ordered K1.5Na0.5Mo0.5W0.5O4 (P3m1, #156), under uniaxial strain of +1% in the [11-20] direction
functional: HSE
remark: doubtful: the cells may differ in a second way, such as a distortion that only some of them made, so their differences needn't come from the stated change
unit cell dimension a: 6.082 angstrom
lattice parameter c: 7.695 angstrom
average nearest-neighbor distance: 2.000 angstrom
shortest Mo–neighbor distance in the first coordination shell: 1.742 angstrom
d_max from Mo to its first coordination shell: 1.763 angstrom

RbCrF6 (R-3), -1.2% biaxial strain in the (0001) plane
functional: r²SCAN
unit cell dimension a: 7.368 angstrom
lattice parameter c: 7.477 angstrom
D_calc: 3.564 g/cm3
average nearest-neighbor distance: 1.910 angstrom
shortest F–neighbor distance in the first coordination shell: 1.768 angstrom
d_max from F to its first coordination shell: 1.768 angstrom

Al5NP4 (I-4)
functional: r²SCAN
unit cell dimension a: 8.273 angstrom
lattice parameter c: 5.245 angstrom
D_calc: 2.524 g/cm3
average nearest-neighbor distance: 2.146 angstrom

Sr3Sc2Cu2O5Se2 (I4/mmm, #139)
functional: r²SCAN
unit cell dimension a: 4.100 angstrom
lattice parameter c: 26.68 angstrom
D_calc: 5.316 g/cm3
average nearest-neighbor distance: 2.301 angstrom

TaGa3 (Fmmm, #69)
functional: r²SCAN
unit cell dimension a: 5.359 angstrom
lattice parameter b: 5.358 angstrom
lattice parameter c: 8.671 angstrom
D_calc: 10.41 g/cm3
average nearest-neighbor distance: 2.679 angstrom
average distance between Ga and its 12 nearest neighbours: 2.812 angstrom

MgCd2Zn4O7 (Cm, #8), (001) plane strained biaxially by +0.5%
functional: HSE
unit cell dimension a: 10.38 angstrom
lattice parameter b: 3.103 angstrom
lattice parameter c: 9.374 angstrom
D_calc: 6.885 g/cm3
average nearest-neighbor distance: 2.124 angstrom
shortest O–neighbor distance in the first coordination shell: 2.075 angstrom

Sn2PbSi (I-42d, #122), under uniaxial strain of -2% in the [110] direction
functional: r²SCAN
unit cell dimension a: 6.332 angstrom
lattice parameter c: 12.75 angstrom
D_calc: 6.146 g/cm3
average nearest-neighbor distance: 2.680 angstrom
shortest Sn–neighbor distance in the first coordination shell: 2.612 angstrom
d_max from Sn to its first coordination shell: 2.901 angstrom

1T-niobium ditelluride, under uniaxial strain of -1% in the [1-100] direction
functional: r2SCAN+D3(BJ)
unit cell dimension a: 3.663 angstrom
lattice parameter c: 6.873 angstrom
D_calc: 7.196 g/cm3
average nearest-neighbor distance: 2.790 angstrom
shortest Nb–neighbor distance in the first coordination shell: 2.790 angstrom
d_max from Nb to its first coordination shell: 2.796 angstrom
measured: NbTe2 (P-3m1): a = 3.66 Å (nanostructure); unstrained NbTe2 (hexagonal): density 7.6 g/cm³ (298 K)

La2PdCu (Amm2, #38)
functional: r²SCAN
unit cell dimension a: 4.631 angstrom
lattice parameter b: 3.979 angstrom
lattice parameter c: 11.07 angstrom
D_calc: 7.290 g/cm3
average nearest-neighbor distance: 2.958 angstrom

TiNi2 (Fd-3m)
functional: r²SCAN
unit cell dimension a: 6.646 angstrom
D_calc: 7.479 g/cm3
average nearest-neighbor distance: 2.485 angstrom
average distance between Ni and its 6 nearest neighbours: 2.350 angstrom

Au2AgZn (P4/mmm, #123), external pressure of 12 GPa
functional: r²SCAN
unit cell dimension a: 2.936 angstrom
lattice parameter c: 7.104 angstrom
D_calc: 15.38 g/cm3
average nearest-neighbor distance: 2.685 angstrom
shortest Ag–neighbor distance in the first coordination shell: 2.834 angstrom
d_max from Ag to its first coordination shell: 2.936 angstrom

BaAg3In (I4mm, #107)
functional: r²SCAN
unit cell dimension a: 5.071 angstrom
lattice parameter c: 10.18 angstrom
D_calc: 7.301 g/cm3
average nearest-neighbor distance: 2.931 angstrom

SbTe5 (P2/m, #10)
functional: r²SCAN
unit cell dimension a: 5.845 angstrom
lattice parameter b: 4.279 angstrom
lattice parameter c: 8.040 angstrom
D_calc: 6.293 g/cm3
average nearest-neighbor distance: 2.978 angstrom
angle β between the conventional lattice vectors a and c: 94.54 °

MoPt2-type WPt2, (001) plane strained biaxially by +1%
functional: r²SCAN
unit cell dimension a: 2.799 angstrom
lattice parameter b: 3.997 angstrom
lattice parameter c: 8.242 angstrom
D_calc: 20.68 g/cm3
average nearest-neighbor distance: 2.723 angstrom
shortest Pt–neighbor distance in the first coordination shell: 2.699 angstrom

BaMg2P2 (Fddd)
functional: r²SCAN
unit cell dimension a: 8.381 angstrom
lattice parameter b: 10.78 angstrom
lattice parameter c: 11.21 angstrom
D_calc: 3.251 g/cm3
average nearest-neighbor distance: 2.678 angstrom

AlB2-type manganese diboride (P6/mmm, #191), under uniaxial strain of -0.75% in the [1-100] direction
functional: r²SCAN
unit cell dimension a: 2.989 angstrom
lattice parameter c: 3.024 angstrom
D_calc: 5.408 g/cm3
average nearest-neighbor distance: 1.913 angstrom
shortest B–neighbor distance in the first coordination shell: 1.724 angstrom
d_max from B to its first coordination shell: 1.733 angstrom
measured: unstrained MnB2 (C32, P6/mmm): a = 3.008 Å; unstrained MnB2 (P6/mmm): density 5.3 g/cm³